With HSE06, we obtain for rock-salt lead(II) telluride (at 2 GPa) a calculated smallest direct gap of 0.985 eV. Experiment gives PbTe (rocksalt, Fm-3m) at ambient pressure a smallest direct gap of 0.32 eV (300 K).
Calculations on TaTiC in P3m1 with PBE yield a volume of 13.5 Å³/atom.
With PET-OMat-S (machine-learned potential), we obtain for Ni2AgSi in Fm-3m a lowest optical phonon at the zone centre (negative if imaginary) of 163.9 cm⁻¹.
Calculations on ThCr2Si2-type BaNi2As2 with r²SCAN yield a density of states within about 0.2 eV of the Fermi level of 0.707 states/eV per atom.
With HSE06@PBE, we obtain for delafossite silver indium oxide (at 16 GPa) a calculated smallest direct gap of 2.905 eV. Experiment gives AgInO2 (3-layer polytype, R-3m) at ambient pressure a smallest direct gap of 3.0 eV (powder, diffuse reflectance).
Calculations on lithia (Li2O) in Fm-3m (at 8 GPa) with rigid-ion Morse (force field) yield a volume of 7.8 Å³/atom. Experiment gives Li2O (Fm-3m) at ambient pressure a volume of 8.22 Å³/atom (diffraction).
With r²SCAN, we obtain for HfTa2CN2 in P3m1 a formation energy of -1.15 eV/atom.
Calculations on rock-salt cadmium(II) oxide (-1.5% biaxial strain in the (111) plane) with PBEsol yield a volume of 12.7 Å³/atom. In the lab, unstrained CdO (Fm-3m) shows a volume of 12.94 Å³/atom (diffraction).
With PBEsol, we obtain for antifluorite potassium sulphide a Poisson's ratio (Hill average) of 0.286, a longitudinal speed of sound in a polycrystal of 4.258 km/s, a transverse speed of sound in a polycrystal of 2.332 km/s and an elastic Debye temperature of 241.3 K.
With r²SCAN, we obtain for β-cobalt aluminide (+2% uniaxial strain along [001]) a density of states within about 0.2 eV of the Fermi level of 0.372 states/eV per atom, a Drude plasma energy (mean over directions) of 3.800 eV, a Drude plasma energy (in the basal plane) of 3.712 eV, a Drude plasma energy (along c) of 3.972 eV, a resistivity times mean free path, ρλ (mean over directions) of 19.26 10⁻¹⁶ Ω m² and a resistivity times mean free path, ρλ (in the basal plane) of 21.55 10⁻¹⁶ Ω m².
Calculations on L10 PdCd with SevenNet-0 (machine-learned potential) yield a bulk modulus of 114 GPa.
Calculations on rock-salt BaS in Fm-3m (-0.8% biaxial strain in the (110) plane) with CHGNet 0.3.0 (machine-learned potential) yield a volume of 33.1 Å³/atom. Experimentally, unstrained BaS (Fm-3m) has a volume of 32.58 Å³/atom (diffraction).
With PET-OMAD-S (machine-learned potential), we obtain for chalcopyrite silver aluminium telluride (remark: without LO-TO splitting) a highest zone-center phonon of 309 cm-1.
Calculations on A15 V3Pt in Pm-3n with BLYP yield a volume of 14.5 Å³/atom. Measurements on it find a volume of 13.95 Å³/atom (diffraction).
With LDA, we obtain for β-sodium azide (-0.8% biaxial strain in the (0001) plane) an energy relative to the unstrained cell of 0.237 meV/atom and a mean in-plane stress, positive in tension of -0.358 GPa.
With PBEsol, we obtain for Si2CSn in Fmm2 (+2% uniaxial strain along [001]) a bulk modulus of 94 GPa.
Calculations on NaS4I in I41/amd with PBEsol yield a volume of 27.6 Å³/atom.
Calculations on Pb2CdS3 in P-3m1 with LDA (remark: doubtful) yield a static dielectric constant of 71.5.
With r²SCAN, we obtain for B2 PdMg a bulk modulus of 103 GPa.
Calculations on B1 potassium chloride with r²SCAN yield a calculated smallest direct gap of 5.863 eV. As measured, KCl (Fm-3m) has a band gap of 8.5 eV (NaCl type).
With PBE, we obtain for magnesium aluminum oxide spinel an electron effective mass of 0.37 m_e.
Calculations on ordered Si0.5Ge0.5O2 in Cmmm with PBEsol yield a density of 5.286 g/cm³, a mean distance to the nearest neighbour of 1.809 Å, a lattice constant a of 6.062 Å, a lattice constant b of 6.129 Å, a lattice constant c of 2.785 Å and a mean distance from the Si site to its 6 nearest neighbours of 1.799 Å.
Calculations on AlB2-type titanium diboride in P6/mmm with PET-OMAD-S (machine-learned potential) (remark: without LO-TO splitting) yield a highest zone-center phonon of 887 cm-1.
With GW (G0W0@PBE), we obtain for GaAlBAs3 in P3m1 (+1% biaxial strain in the (11-20) plane) a calculated smallest direct gap of 0.765 eV.